DFT results

* Sc3TiSn2N2 in #156, biaxially strained by +1.6% in the (0001) plane, cell otherwise fixed: mBEEF DOS within ~0.2 eV of EF 0.409 states/eV per atom
* Au2GaS3 in #9: PBEsol formation enthalpy -0.2 eV per atom
* Cs4Mg2SnSi in #38: PET-OMat-S (machine-learned potential) volume per atom 46 Å^3/atom
* CsVBr6 in #216: rSCAN volume per atom 37 Å^3/atom
* AgCdHgBSe4 in #82, +3% [100] uniaxial strain, lateral dimensions fixed: evGW0@r2SCAN computed electronic band gap 0.6 eV
* Au2CuSn in #225, at 4 GPa: r²SCAN lattice constant a 6.498 Å, density 13.95 g cm⁻³, average nearest-neighbour interatomic distance 2.814 Å, minimum distance from Cu to its nearest neighbors 2.814 Å, maximum first-shell bond length around copper 2.814 Å, relative volume change -3.338 %
* InAl2B2As5 in #5, Cm site ordering, fraction of unlike pairs = 53%: MN15 (remark: doubtful: it includes the strain energy of another functional's geometry) energy relative to the Cm ordering with 37% unlike pairs -5.338 meV/atom
* CaMg6La in #187: PBEsol formation enthalpy -0.1 eV per atom
* ordered In0.4Ga0.6N in #160, +1% [11-20] uniaxial strain: PBEsol computed direct gap Eg,dir 0.147 eV; vs experiment: In0.4Ga0.6N (alloy, P63mc): band gap = 2.05 eV (film, optical transmission)
* TiW2S2Se4 in P3m1: LDA DOS within ~0.2 eV of EF 0.263 states/eV per atom
* CaTiF5 in #12, fixed CaCrF5 cell: HSE06 net spin moment 0.0 Bohr magnetons per atom
* fcc cobalt, spin-parallel state: PBEsol volume per atom 10 Å^3/atom; vs experiment: Co (Fm-3m): volume = 11.17 Å³/atom (diffraction)
* CaPbMo2O8 in #82: HSE06+BSE binding energy of the lowest Q = 0 exciton 1.090 eV, lowest dipole-allowed exciton energy 3.401 eV, index of refraction n at a wavelength of 589 nm accounting for electron-hole attraction 2.255
* RaMoF6 in R-3m, -1% biaxial strain in the (11-20) plane: r2SCANh net spin moment 0.2 Bohr magnetons per atom
* NbRu4Al3 in #123: r²SCAN volume per atom 14 Å^3/atom
* BaNiO2 in Cmcm, +0.8% biaxial strain in the (100) plane: PBEsol strain energy per atom 0.978 meV/atom, direction-averaged in-plane stress σip (positive for tension) 1.472 GPa
* Hf2MnIn in #123: PET-OMat-S (machine-learned potential) K0 109 GPa
* CoNi7Si2Ge2 in Pm, +2% biaxial strain in the (010) plane: SG4 DOS within ~0.4 eV of EF 0.447 states/eV per atom
* Ir3PtCu2Al10 in #38: PET-MAD-S 1.6 (machine-learned potential) volume per atom 14 Å^3/atom
* Sc2S2Te in #71, under biaxial strain of +3% in the (001) plane: r²SCAN (remark: doubtful) orientationally averaged effective hole mass (harmonic average) 0.609 m_e
* ordered Cs1.5K1.5Sb in #166: MACE-MPA-0 (machine-learned potential) lowest zone-center optical phonon frequency (negative if imaginary) -39.16 cm⁻¹
* MgMn2Cl6 in #12: CAM-B3LYP (remark: not the ground state) net spin moment 1.1 Bohr magnetons per atom
* YHfPt2 in #123: PET-OMAD-S (machine-learned potential) Voigt–Reuss–Hill shear modulus 40.27 GPa, VRH Young's modulus 109.8 GPa, stiffness matrix element C11 188.0 GPa, stiffness matrix element C12 109.5 GPa, stiffness matrix element C13 104.4 GPa, stiffness matrix element C33 192.4 GPa
* Au2AlGaO4 in R-3m: HISS computed electronic band gap 2.1 eV